DFT results

zincblende GaP in F-43m | LDA | bulk modulus: 92 GPa; vs lab value: bulk modulus = 87.5 GPa (zinc blende, single crystal, single-crystal XRD in diamond anvil cell)
TaNbMo2As4 in Pm, 1 + 1 superlattice | PET-MAD-S 1.6 (machine-learned potential) | bulk modulus: 140 GPa
TiRuRhCo in Pmmm | SevenNet-0 (machine-learned potential) | bulk modulus: 212 GPa
HfZrTi2Nb2N6 in P3m1, 1 + 1 superlattice | PET-OMAD-S (machine-learned potential) | bulk modulus: 271 GPa